When Be3 S5 Se1 Zn3 [P3m1, no. 156] (ε_biax = +1% in the (0001) plane) is calculated with B1WC, the theoretical direct gap E_g,dir is 3.332 eV.
We ran revPBE0 on γ-tellurium(IV) oxide and found that its theoretical direct gap E_g,dir is 5.232 eV. Experimentally, TeO2 (alpha-TeO2 (paratellurite), P41212) has a smallest direct gap of 3.79 eV (powder, diffuse reflectance spectroscopy).
When 2H-SiC [P63mc] (+0.8% biaxial strain in the (11-20) plane) is calculated with HSE06 hybrid DFT, the theoretical direct gap E_g,dir is 5.145 eV. Measurements on unstrained SiC (cubic, F-43m) find a smallest direct gap of 6.0 eV (300 K).
When Mg1 Se2 Te3 Zn4 [R3m, no. 160] is calculated with HSE06 hybrid DFT, the theoretical direct gap E_g,dir is 1.573 eV.
We ran DFT-LDA on Cs1 H2 Pt1 Rb1 [R3m, no. 160] and found that its theoretical direct gap E_g,dir is 2.448 eV.
When Be2 Cd1 S2 Se1 [C222, no. 21] is calculated with HSE06 hybrid DFT, the theoretical direct gap E_g,dir is 2.667 eV.
We ran HSE06 hybrid DFT on Pb4SnSTe4 [R-3m] (+2% biaxial strain in the (10-10) plane, other dimensions held) and found that its theoretical direct gap E_g,dir is 0.892 eV, its strain energy is 8.045 meV per atom and its average in-plane normal stress (+ tensile, − compressive) is 1.905 GPa.
We ran rMS-RPBEl on SrIn2O4 [Pnma] (+0.8% biaxial strain in the (001) plane) and found that its theoretical direct gap E_g,dir is 2.250 eV. Experimentally, unstrained SrIn2O4 (orthorhombic, Pnma) has a band gap of 3.67 eV (powder, diffuse reflectance).